First-principles data

Within HSE06 hybrid DFT, hexagonal CaLaRh4In2 (P-6m2) is found to have a density of states within about 0.4 eV of the Fermi level of 0.384 states/eV per atom. monoclinic ordered GaP0.6As0.4(010) surface (Cm) (5.9 Å thick) was studied in GGA-PBEsol, where its surface energy equals 0.84 J/m². Zinc substituting for silver (Zn_Ag) in tetragonal Au6Ag (P4/mmm) (sublattice concentration 1/4) was studied in r2SCAN+rVV10 (remark: doubtful), where its substitution energy equals -0.31 eV. Within GGA-PBEsol, a neutral silver self-interstitial (Ag_i) in tetragonal Ba2PdAg3Sb4 (P-4m2) (supercell size: 30 atoms, reference: pure elements) is found to have a formation energy of 0.93 eV. A neutral barium-site vacancy (V_Ba) in rhombohedral BaPb2I6 (R-3m) (supercell size: 36 atoms, reference: pure elements) was studied in MACE-MPA-0+D3(BJ) (machine-learned potential), where its formation energy equals 6.78 eV. Within SOGGA, tetragonal Ir2CuO6 (P4_2/mnm) is found to have a calculated band gap of 0.00 eV. Within DFT-LDA, carbon substituting for boron (C_B) in CrB-type manganese monoboride (8.33% C-doped) is found to have a density of states within about 0.4 eV of the Fermi level of 0.741 states/eV per atom, a spin polarisation near the Fermi level of 23.84 %, a net spin moment of the cell of 18.35 μB and a largest spin moment on one atom of 1.559 μB. The (100) surface of NdY3S6 (P21/m) (10.3 Å film) was studied in MACE-MPA-0+D3(BJ) (machine-learned potential), where its surface energy equals 1.14 J/m². Within GGA-PBEsol, copper substituting for platinum (Cu_Pt) (next to 8 Co, 2 Nb and 2 Ti) in monoclinic Ti2NbCo6Pt3 (Pm) (sublattice concentration 1/6) (remark: doubtful: the cells may be in different spin or electronic states, so their differences needn't come from the stated change) is found to have a substitution energy of 1.26 eV. hexagonal CdSnS2(11-20) surface (P6_3mc) (4.0 Å thick) was studied in GGA-PBEsol, where its electron affinity equals 3.32 eV. Within HSE06 hybrid DFT, the (001) surface of PtGeSb (P21/c) (8.8 Å film) is found to have a density of states within about 0.2 eV of the Fermi level of 0.379 states/eV per atom. Within rev-vdW-DF2, a neutral C-on-S antisite in Hf8C3N3S2 (P-3m1) (48-atom cell, from the pure elements) (remark: doubtful: it includes the strain energy of another functional's geometry) is found to have a formation energy of 2.19 eV. Niobium substituting for titanium (Nb_Ti) in tetragonal TiCoPtAl (I-4m2) (sublattice concentration 1/8) was studied in r2SCAN meta-GGA, where its density of states within about 0.4 eV of the Fermi level equals 0.590 states/eV per atom. Within HSE06+D3(BJ), monoclinic zirconium tritelluride (ZrTe3) (P2_1/m) is found to have a density of states within about 0.2 eV of the Fermi level of 0.192 states/eV per atom. monoclinic Cu2CdGeSe3S (Cm) was studied in GGA-PBEsol, where its reflectance at 589 nm equals 26.45 %, its refractive index at 589 nm equals 2.875, its extinction coefficient at 589 nm equals 0.787, its refractive index at 193 nm equals 2.060 and its extinction coefficient at 193 nm equals 1.990. Within r2SCAN meta-GGA, antimony substituting for tellurium (Sb_Te) (site 2 of 5) in triclinic WMo3Se3Te5 (P1) (sublattice concentration 1/10) (remark: doubtful: it includes the strain energy of another functional's geometry) is found to have a substitution energy of 1.17 eV. Within WC, trigonal Pt2PdNi3(11-20) surface (P3m1) (5.3 Å thick) (remark: doubtful: it includes the strain energy of another functional's geometry) is found to have a surface energy of 2.43 J/m². A neutral oxygen self-interstitial (O_i) in monoclinic Cu4In3AlO8 (C2/m) (supercell size: 32 atoms) was studied in GGA-PBEsol, where its net spin moment of the cell equals 2 μB and its largest spin moment on one atom equals 0.410 μB. Within HSE06 hybrid DFT, cubic Zr6In2N(111) surface (Fm-3m) (15.4 Å thick) is found to have a calculated band gap of 0.00 eV. A (10-10)-cut slab of chromium monogermanide (CrGe) (~12 Å thick) was studied in DFT-LDA, where its calculated band gap equals 0.00 eV. Within vdW-DF-cx, Ta substituting for Sn (site 1 of 2) in TiSn2PtSe8 (P3m1) (1 in 6) (remark: doubtful: it includes the strain energy of another functional's geometry) is found to have a substitution energy of -1.09 eV. Within HSE06 hybrid DFT, orthorhombic CaAuIn(100) surface (Pnma) (14.6 Å thick) is found to have a calculated band gap of 0.00 eV. The (001) surface of LiCaSb (Pnma) (4.1 Å film) was studied in DFT-LDA, where its ionization potential equals 3.50 eV. In experiments on bulk UPS (P4/nmm), the band gap is 0 eV (a metal, no gap). Within HISS, tetragonal UPS(100) surface (P4/nmm) (3.7 Å thick) is found to have a calculated band gap of 0.00 eV. orthorhombic Sr2InAs2(100) surface (Cmc2_1) (6.5 Å thick) was studied in MVS, where its work function equals 3.21 eV. Within r2SCAN meta-GGA, monoclinic LaPdAlGaGe (C2) is found to have a lattice constant a of 6.048 Å, a lattice constant b of 10.76 Å, a lattice constant c of 4.184 Å, a density of 7.004 g/cm³, a mean distance to the nearest neighbour of 2.671 Å and a mean distance from Ga to its 4 nearest neighbours of 2.569 Å. A (10-10) slab of hexagonal caesium manganese bromide (CsMnBr3) (P6_3/mmc) (6.5 Å thick) was studied in HSE06 hybrid DFT (remark: not the ground state), where its mean distance to the nearest neighbour equals 2.884 Å, its distance between the film's outermost nuclei equals 4.190 Å and its shortest distance between two atoms equals 2.668 Å. The (001) surface of Ir2RhAl8 (Immm) (5.7 Å film) was studied in HSE12s (remark: doubtful: it includes the strain energy of another functional's geometry), where its surface energy equals 1.88 J/m². Within optB88-vdW, Nb substituting for Rh in L12 TaRh3 (Pm-3m) (1 in 24) (remark: doubtful: it includes the strain energy of another functional's geometry) is found to have a substitution energy of 0.90 eV. Sulfur substituting for selenium (S_Se) (site 1 of 3) in a sheet of ordered WSe1.5Te0.5 (8.33% S-doped) was studied in GGA-PBEsol (remark: doubtful), where its electron affinity equals 5.00 eV. Within r2SCAN+SOC, orthorhombic ZrInSn(001) surface (Cmcm) (8.3 Å thick) (remark: doubtful: it includes the strain energy of another functional's geometry) is found to have a surface energy of 1.19 J/m². KAg3Cl6 (Cmmm) was studied in r2SCAN meta-GGA, where its volume equals 25.8 Å³ per atom.